Calculated properties

La$_5$Cu$_6$ intermetallic in Cmmm, no. 65 / r2SCAN+DMFT at 600 K with a fixed double counting, paramagnetic / paramagnet's gap by DMFT 0.0 eV / mass enhancement by DMFT 1.00 / electronic heat capacity coefficient γ by DMFT, per formula unit 25.0 mJ/(mol K²) / largest instantaneous local moment along one axis by DMFT 0.37 μB / paramagnet's largest lasting local moment along one axis by DMFT 0.01 μB
barium nickel fluoride BaNi$_2$F$_6$ in P$\bar{3}$1m, no. 162 / r2SCAN+U / density 4.48 g/cm³ / energy above competing phases 28 meV/atom
SiICl$_2$ in C2/m, no. 12 / rev-vdW-DF2 / net magnetic moment 0.0 μB per atom
ErCu4Hg in F-43m / DFT-r2SCAN / density 11.53 g/cm³ / energy above competing phases -47 meV/atom / states at Fermi level 0.45 per eV per atom
iron lead germanide Fe$_3$PbGe$_2$ in Cmmm, no. 65 / DFT-r2SCAN / largest atomic moment 2.52 μB / magnetisation 0.00 T / size of the spin polarisation at Fermi level 0.00 % / lead of parallel spins over the best other order -12 meV per magnetic atom
Ni$_{21}$B$_6$Sb$_2$ in Fm$\bar{3}$m, no. 225 / DFT-r2SCAN / volume 10 Å³ per atom [measured: volume = 10.22 Å³/atom (diffraction)]
SrYSi$_4$N$_7$ in P6$_3$mc, no. 186 / DFT-HSE06 / computed least direct gap 4.35 eV
ilmenite-type ZnSnO$_3$ in R$\bar{3}$, no. 148 / DFT-r2SCAN / electronic permittivity by r2SCAN 4.25
Sr2CuF6 in Cmce / r2SCAN+U / density 4.88 g/cm³ / energy above competing phases 36 meV/atom [measured: Sr2CuF6 (P-4b2): density = 4.29 g/cm³ (powder, direct density measurement)]
BiSbTe$_2$ in P3m1, no. 156 / optB86b-vdW / computed band gap 0.0 eV
Ca$_5$Co$_3$Si$_4$O$_{16}$ in P$\bar{1}$, no. 2 / r2SCAN+U / shear modulus 52 GPa / Young's modulus 134 GPa
Ba3MoN4 in Pbca / B3LYP / net magnetic moment 0.0 μB per atom
manganese cobalt germanide Mn$_6$Co$_5$Ge in Cmmm, no. 65 / DFT-r2SCAN / shear modulus 100 GPa / Young's modulus 229 GPa
lanthanum gallium oxide La$_3$GaO$_6$ in Cmc2$_1$, no. 36, (131) face / DFT-r2SCAN / surface energy 1.1 J/m²
barium lanthanum hydride Ba$_3$LaH$_8$ in Pm$\bar{3}$m, no. 221, (110) face / DFT-r2SCAN / work function 2.0 eV
SrTeO$_3$ in P2$_1$/m, no. 11 / DFT-r2SCAN / net magnetic moment 0.0 μB per atom